With DFT-PBE, we obtain for NbZrSi4 (space group F222) (under 2.5 GPa pressure) a lattice parameter along the a axis of 4.953 angstrom, a lattice parameter b of 8.487 angstrom, a lattice parameter c of 8.776 angstrom, a calculated density of 5.338 g/cm^3, an average nearest-neighbor distance ⟨d_NN⟩ of 2.595 angstrom and an average Zr-site bond length (14 nearest neighbors) of 2.916 angstrom. With DFT-PBEsol, we obtain for layered LiCoO2 (space group R-3m) a G_VRH of 92.12 GPa, a VRH-averaged elastic modulus E of 232.0 GPa, a C11 of 370.1 GPa, a C12 of 113.9 GPa, a C13 of 76.26 GPa and a C33 of 225.7 GPa. As measured, it has a shear modulus of 80 GPa (pulse-echo ultrasound) and a Young's modulus of 198 GPa (pulse-echo ultrasound).